Formula, Space group, System, Theory, Remark, Result, expt.
chromium titanium oxide CrTiO3, R3c, -, r²SCAN+U, -, largest atomic magnetic moment 2.37 Bohr magnetons; magnetisation μ0M 0.46 T; energy of the lowest non-ferromagnetic order relative to the ferromagnetic state -36 meV per magnetic atom, -
Ti3AlP4, Pm, -, r²SCAN+rVV10, -, magnetic moment 0.00 μ_B/atom, -
TaVMn, Imma, -, r²SCAN+rVV10, -, volume per atom 14.1 Å³ per atom, -
Sr3Cr4O12, Im-3m, -, PBEsol, -, volume per atom 10.9 Å³ per atom, -
YCaNTe, R3m, -, r²SCAN+rVV10, -, shear elastic modulus 51 GPa; elastic modulus (E) 126 GPa, -
titanium platinum phosphide Ti3PtP2, Pm, -, r²SCAN+rVV10, -, ΔHf -1.17 eV per atom, -
magnesium tungsten molybdenum nitride MgW2MoN6, Cmcm, -, r2SCAN, the magnetic order is undecided, largest atomic magnetic moment 0.14 Bohr magnetons; magnetisation μ0M 0.13 T; modulus of the electron spin polarization P(EF) 21 %; energy of the lowest non-ferromagnetic order relative to the ferromagnetic state 0.0 meV per magnetic atom, -
MoMnC, Pmn21, -, r2SCAN, -, crystal density 7.77 g/cm^3; energy above the convex hull of competing phases 44 meV atom⁻¹; cohesive energy Ec 5.56 eV per atom; DOS at EF 0.32 per eV per atom, -
TiIr2O7, P2/m, -, r²SCAN+rVV10, -, ΔHf -1.57 eV per atom, -
CuSe, P-3m1, no spin, r²SCAN+rVV10, -, volume per atom 19.4 Å³ per atom, CuSe (P63/mmc): volume = 19.31 Å³/atom (diffraction)
Ti-Mo-Fe compound TiMo4Fe3, R-3m, -, PBEsol, -, computed E_gap 0.00 eV, -
tetragonal Na3SbS4, P-421c, -, HSE06, -, computed minimum direct band gap 3.17 eV; bandgap calculated with spin–orbit coupling (SOC) 3.16 eV; crystal density 2.80 g/cm^3; energy above the convex hull of competing phases -10 meV atom⁻¹, -
HgCd2, I4/mmm, -, r2SCAN, -, crystal density 10.32 g/cm^3; energy above the convex hull of competing phases -2 meV atom⁻¹; cohesive energy Ec 0.87 eV per atom; DOS at EF 0.28 per eV per atom, -
BiIn3Te6, R-3m, -, r²SCAN+rVV10, -, ΔHf -0.28 eV per atom, -
CoMnN2, I-42d, (102) surface, r2SCAN, -, WF 4.59 eV, -
yttrium rhodium germanide Y3Rh2Ge, Pnma, -, r2SCAN, -, volume per atom 21.9 Å³ per atom, -
magnesium selenide (MgSe), P42/mnm, -, r2SCAN, -, volume per atom 27.4 Å³ per atom, -
TiSeF8, P21/c, ISPIN = 1, r²SCAN+rVV10, -, crystal density 3.24 g/cm^3; cohesive energy Ec 4.22 eV per atom, -
Fe2Ti5C5Sb, P4/mmm, -, PBEsol, -, largest atomic magnetic moment 1.02 Bohr magnetons; magnetisation μ0M 0.00 T; modulus of the electron spin polarization P(EF) 0.00 %; energy of the lowest non-ferromagnetic order relative to the ferromagnetic state -34 meV per magnetic atom, -
cadmium zinc sulfide CdZnS2, Pmc21, -, HSE06, -, computed minimum direct band gap 2.60 eV; crystal density 4.45 g/cm^3; energy above the convex hull of competing phases 12 meV atom⁻¹, -
GaV2O4, I41/amd, -, r²SCAN+U, -, computed E_gap 0.11 eV, -
CdK4SF4, I4/mmm, -, G0W0@HSE06, -, "min. Eg^dir (G0W0, HSE06 start) 3.46 eV; difference between the lowest direct and fundamental band gaps (E_dir − Eg) from G₀W₀ on top of HSE06 1.57 eV", -
hafnium vanadium carbide HfV2C, P4/nmm, -, r2SCAN, -, ΔHf -0.49 eV per atom, -
sodium osmium fluoride Na2OsF7, P-1, -, r2SCAN, -, crystal density 4.05 g/cm^3; energy above the convex hull of competing phases 24 meV atom⁻¹; cohesive energy Ec 4.09 eV per atom, -
In2TeS4, I4/m, (100) surface, r²SCAN+rVV10, -, valence band maximum below the vacuum level 6.32 eV, -
Ca-In compound CaIn2, Imma, -, r2SCAN, -, shear elastic modulus 19 GPa; elastic modulus (E) 51 GPa, -
calcium lutetium tin oxide CaLu6SnO12, R3, -, HSE06, -, ΔHf -3.28 eV per atom, -
CdGaTe2I, Cm, -, r²SCAN+rVV10, -, incompressibility 24 GPa, -
Ni-Pd-Cd compound NiPd2Cd, P4/mmm, (100) surface, PBEsol, -, specific surface energy 1.59 J m⁻², -
potassium copper telluride KCuTe3, P21/m, -, r²SCAN+rVV10, -, relative mass taken up as O2 in the first step 3.0 %, -
Mo2Sb3P2, Pmm2, -, r²SCAN+rVV10, -, volume per atom 21.3 Å³ per atom, -
zinc chromium oxide Zn3Cr2O8, Cmce, -, r²SCAN+U, -, largest atomic magnetic moment 1.00 Bohr magnetons; magnetisation μ0M 0.16 T; modulus of the electron spin polarization P(EF) 100 %; energy of the lowest non-ferromagnetic order relative to the ferromagnetic state 13 meV per magnetic atom, -